Hf3Nb2Cr3N8 (Pm)
functional: MACE-MPA-0 (machine-learned potential)
bulk modulus K: 225 GPa

olivine lithium magnesium phosphate
functional: PBEsol
mass per unit volume: 2.998 g/cm^3
nearest-neighbor distance averaged over all atoms: 1.696 Å
lattice parameter a: 10.13 Å
unit-cell edge length b: 5.891 Å
lattice parameter c: 4.683 Å
mean distance between the magnesium site and the 6 closest atoms: 2.098 Å
experiment: a = 10.147, b = 5.909, c = 4.692 Å (diffraction, on the paper's own axes)

In6P5N (P31m, #157), in the In6As5N lattice
functional: r2SCAN
nearest-neighbor distance averaged over all atoms: 2.457 Å
mean distance between the phosphorus site and the 4 closest atoms: 2.627 Å

SrNiOTe (Cmcm, #63)
functional: PBE
heat of formation: -1.14 eV per atom

Ni3Cu5 (P2/m, #10)
functional: EAM (force field)
wavenumber of the lowest-lying optical phonon at the Brillouin zone centre (negative if imaginary): 80.35 1/cm

dhcp aluminum
functional: PBE
bulk modulus K: 78 GPa
experiment: Al (Fm-3m): bulk modulus = 75 GPa (adiabatic)

BaSrTi2O6 (Pmm2), +2.25% uniaxial strain along [100], other dimensions held
functional: PBEsol
nearest-neighbor distance averaged over all atoms: 2.087 Å
minimum first-shell coordination distance d_min of Ba: 2.790 Å
longest Ba–X distance (X = first-shell neighbor): 2.882 Å

Ge4SSe2Te (Pm, #6), uniaxial strain ∥ [100]: +0.75%
functional: PBE0@PBE
computed minimum vertical band gap: 1.928 eV

cadmium selenide, sheet
functional: PBE
remark: doubtful
IP: 6.01 eV

Zn4WO7 (F-43m, #216)
functional: LDA
heat of formation: -1.90 eV per atom

Mg3Cd3SeTe5 (P3m1), +1.2% biaxial strain in the (10-10) plane
functional: PET-MAD-S 1.6 (machine-learned potential)
mean atomic volume: 33.7 Å³/atom

α-alane (AlH3), -0.8% isotropic strain within the (0001) plane
functional: PBE
wavenumber of the lowest-lying optical phonon at the Brillouin zone centre (negative if imaginary): 307.1 1/cm

Zn7S4Se3 (R3m, #160), ordering with R3m symmetry, 43% of pairs unlike
functional: PBE0
remark: doubtful: it includes the strain energy of another functional's geometry
energy difference ΔE with respect to the R3m arrangement having 29% dissimilar-atom pairs: 0.147 meV atom⁻¹

titanium disulfide, sheet
functional: PBE
remark: doubtful: the gap is so narrow that the bands may be crossed or inverted
computed bandgap: 0.06 eV

MoSi2-type AlAu2
functional: EAM (force field)
wavenumber of the lowest-lying optical phonon at the Brillouin zone centre (negative if imaginary): 95.28 1/cm

CoPd (P-6m2, #187)
functional: PBEsol
mass per unit volume: 10.78 g/cm^3
nearest-neighbor distance averaged over all atoms: 2.596 Å
lattice parameter a: 2.647 Å
lattice parameter c: 4.198 Å
mean distance between the cobalt site and the 12 closest atoms: 2.622 Å

Pb3Sb (Pm, #6)
functional: PET-OMAD-S (machine-learned potential)
wavenumber of the lowest-lying optical phonon at the Brillouin zone centre (negative if imaginary): 15.58 1/cm

WNi (P4/mmm, #123)
functional: r²SCAN+rVV10
mean atomic volume: 13.0 Å³/atom

Si2GeSn (Pmm2, #25), -2.4% isotropic strain within the (001) plane
functional: PBE0
computed minimum vertical band gap: 1.589 eV

Hf3TiO8 (Pmm2, #25)
functional: PBE
computed bandgap: 2.65 eV

CsCl-type ruthenium monosilicide (Pm-3m, #221), uniaxial strain ∥ [110]: -3%
functional: PET-MAD-S 1.6 (machine-learned potential)
mean atomic volume: 12.2 Å³/atom

VNb2TaC4 (R3m, #160)
functional: r2SCAN
remark: doubtful: it includes the strain energy of another functional's geometry
heat of formation: -0.65 eV per atom

W3MoS4Se4 (P3m1, #156), under biaxial strain of -3% in the (0001) plane, other dimensions fixed
functional: GLLB-SC
effective mass of electrons: 0.44 m_0

HfCoPtSi2 (Cmme, #67)
functional: SCAN
N(E) within ~0.2 eV of E_F: 0.362 states/eV per atom
DOS spin polarization near E_F: 7.87 %
largest local magnetic moment (spin contribution): 0.940 Bohr magnetons